At the vdW-DF-C09 level, NiCu(100) (C2/m, #12) (12.1 Å thick) shows a net spin moment of 0.14 μB per atom.
At the PBEsol level, B2 CoFe(110) (Pm-3m, #221) (6.0 Å thick) shows a net spin moment of 2.26 μB per atom.
According to PBE, CoNiSi2 (Pmm2, #25) has a net spin moment of 0.08 μB per atom.
According to PBEsol, the (110) facet of tetrataenite (NiFe) (10.5 Å thick) has a net spin moment of 1.68 μB per atom.
According to PBEsol, a film, in (0001) orientation, of Ti3Pb (thickness ≈ 10 Å, In substituted for the outermost Pb) has a net spin moment of 0.26 μB per atom.
At the PW91 level, B20 manganese monosilicide shows a net spin moment of 0.44 μB per atom. In experiments on MnSi (P213), the saturation moment per atom is 0.2 μB (magnetization measurement).
At the PBE level, MnRh2O4 (Fd-3m) (remark: not the ground state) shows a net spin moment of 0.71 μB per atom.
According to PBEsol, L12 MnPt3(111) (8.9 Å thick) has a net spin moment of 1.09 μB per atom.
According to PBEsol, the (100) surface of Co6Pd (C2/m) (11.8 Å film) has a net spin moment of 1.55 μB per atom.
According to LDA, Sr2RuSnO6 (I4/m, #87) (remark: not the ground state) has a net spin moment of 0.20 μB per atom.
At the PBE level, VTaSe4 (Cmmm, #65) shows a net spin moment of 0.29 μB per atom.
According to PBE, Pd5Ni(10-10) (P-3m1, #164) (7.2 Å thick) has a net spin moment of 0.40 μB per atom.
At the PBEsol level, fcc cobalt(110) (6.1 Å thick) shows a net spin moment of 1.71 μB per atom.
According to r2SCAN, VFe2Co(110) (P4/mmm, #123) (8.1 Å thick) (remark: doubtful) has a net spin moment of 1.23 μB per atom.
At the vdW-DF2 level, Mn2SSe(11-20) (P3m1, #156) (4.0 Å thick) (remark: not the ground state) shows a net spin moment of 2.49 μB per atom.
According to PBEsol, PdNi3 (Pmmm) has a net spin moment of 0.57 μB per atom. In the lab, Ni0.75Pd0.25 (alloy, Fm-3m) shows a saturation moment per atom of 0.59 μB.
At the r2SCAN+rVV10 level, an ultrathin sheet of tetragonal iron telluride (P4/nmm, #129) (2 ML) shows a net spin moment of 1.22 μB per atom.
At the LDA level, Cr2SbTe (P-6m2, #187) shows a net spin moment of 1.41 μB per atom.
At the PBEsol level, Cu5NiO8 (R-3m, #166) shows a net spin moment of 0.22 μB per atom.
According to rSCAN, MoW2Fe3Ge2 (Pmmm, #47) has a net spin moment of 0.92 μB per atom.
At the LDA (VWN) level, Fe3NiAu4 (P2/m, #10) shows a net spin moment of 1.07 μB per atom.
At the PBEsol level, HfTaTi2O8 (Cmm2, #35) shows a net spin moment of 0.08 μB per atom.
According to optB88-vdW, a film, in (001) orientation, of CoRu (approximately 12 Å thick) has a net spin moment of 0.36 μB per atom.
According to HSE06, an ultrathin sheet of TiBr3 (titanium tribromide) (R-3, #148) (1L) has a net spin moment of 0.25 μB per atom.
At the LDA+U level, an ultrathin sheet of FeOCl (iron oxychloride) (Pmmn, #59) (2 ML) (remark: not the ground state) shows a net spin moment of 1.67 μB per atom.
At the r2SCAN level, Fe2Mn (I4/mmm, #139) shows a net spin moment of 2.60 μB per atom.
According to HSE06+D3(BJ), VNbO4 (Imm2, #44) has a net spin moment of 0.33 μB per atom.
According to LAK, L10 NiPt has a net spin moment of 0.69 μB per atom. In the lab, NiPt (disordered, Fm-3m) shows a saturation moment per atom of 0.25 μB (disordered, vibrating sample magnetometer).
At the r2SCAN level, Ta3Mn3Sb2 (Pmm2, #25) shows a net spin moment of 0.95 μB per atom.
According to PBEsol, Mn2CoNi(110) (P4/mmm, #123) (8.1 Å thick) has a net spin moment of 2.07 μB per atom.
At the PBE level, CdMnTe2 (P-3m1, #164) (remark: not the ground state) shows a net spin moment of 1.22 μB per atom.
At the HSE06 level, VCo3N (P4/mmm) shows a net spin moment of 1.16 μB per atom.